Calculated properties

* ZnBa$_2$Si [R3m], lattice fixed to that of Ba$_2$AuSi: GGA-PBEsol (remark: doubtful) resistivity from phonons at 300 K (in the basal plane) 95.42 μΩ cm, resistivity from phonons at 300 K (along c) 127.3 μΩ cm, electron-phonon coupling constant λ 0.460, electrons' mean free path at 300 K 4.168 nm
* Hg$_2$Pb$_2$SeTe$_3$ [R-3m]: DFT-LDA (remark: doubtful) density of states within about 0.2 eV of the Fermi level 0.291 states/eV per atom
* TiNiCuAl [F-43m], +0.5% biaxial strain in the (001) plane: HSE12s lowest optical phonon at the zone centre (negative if imaginary) 131.5 cm⁻¹
* In$_2$Se [Cmcm], lattice fixed to that of In$_2$Te: HSE06 hybrid DFT (remark: without LO-TO splitting) highest zone-center phonon frequency 108 cm-1
* Ni$_5$Ta [P-62m]: MACE-MPA-0 (machine-learned potential) lowest optical phonon at the zone centre (negative if imaginary) 121.6 cm⁻¹
* In$_3$SbS$_3$ [Cm]: r²SCAN+SOC (remark: doubtful: it includes the strain energy of another functional's geometry) formation energy -0.5 eV/atom
* BiCa$_2$Br [R-3m], +2% uniaxial deformation along [0001], cell otherwise fixed: PET-OMat-S (machine-learned potential) (remark: without LO-TO splitting) highest zone-center phonon frequency 175 cm-1
* W$_5$Cr$_4$V$_3$ [Imm2]: GGA-PBEsol bulk modulus 274 GPa
* Mg$_4$CdSeTe$_4$ [I4/mmm], P = 4 GPa: PBEsol0 calculated smallest direct gap 1.655 eV
* MoNb$_2$O$_8$ [P1], +2.4% biaxial (001) strain at constant perpendicular cell length: MN12-SX calculated smallest direct gap 4.213 eV
* Pt$_3$ZrSi$_2$ [P6/mmm]: GGA-PBEsol (remark: without LO-TO splitting) highest zone-center phonon frequency 426 cm-1
* MgBeSi$_2$As$_4$ [I-42m]: BEEF-vdW mean electron effective mass 0.17 m_e
* Cu$_4$PdLa [Cmmm]: MACE-MPA-0 (machine-learned potential) shear modulus (Hill average) 40.61 GPa, Young's modulus (Hill average) 107.2 GPa, Poisson's ratio (Hill average) 0.320, longitudinal speed of sound in a polycrystal 4.277 km/s, transverse speed of sound in a polycrystal 2.200 km/s, elastic Debye temperature 288.2 K
* Ga$_2$Zn$_2$O$_5$ [R3m]: HSE06 hybrid DFT calculated smallest direct gap 3.007 eV, hole mass (harmonic mean over directions) 1.363 m_e
* CaO [Pm-3m]: AFQMC cohesive energy 5.000 eV/atom; vs lab value: CaO (Fm-3m): cohesive energy 5.505 eV per atom
* β-TeO$_3$: mTASK calculated band gap 2.5 eV; vs lab value: optical gap 3.1 eV (at an unstated temperature, by diffuse reflectance)